Crystal; Space group; System; Functional; Atomic volume [Å³ per atom]; lab value
NbMo2Ru9; P-3m1; -; SevenNet-0 (machine-learned potential); 14.7; -
Be6S5O; #157; under biaxial strain of -0.8% in the (0001) plane; GGA-PBEsol; 12.6; -
MgNbCu4; F-43m; -; r²SCAN+SOC; 13.7; -
Sn3S5Se; P31m; -; PET-OMAD-S+D3(BJ) (machine-learned potential); 21.5; -
ordered Mg0.2Zn0.8Se0.6Te0.4; #160; -; GGA-PBEsol; 25.4; -
2H-tungsten ditelluride; #194; -; r²SCAN+rVV10; 25.7; -
CdNi6Ti; #123; -; GGA-PBEsol; 11.8; -
SnAu2MgSSe3; #8; -; BEEF-vdW; 27.7; -
wurtzite cadmium telluride; -; under biaxial strain of +1.5% in the (11-20) plane; Stillinger-Weber (force field); 35.1; unstrained CdTe (F-43m): volume = 34.01 Å³/atom (diffraction)
ordered Mg0.25Zn0.5Hg0.25Te; #6; -; r²SCAN; 31.5; -
MoNbHf; #74; -; GGA-PBEsol; 18.4; -
PbLiNaGeS4; #82; -; r²SCAN; 22.1; -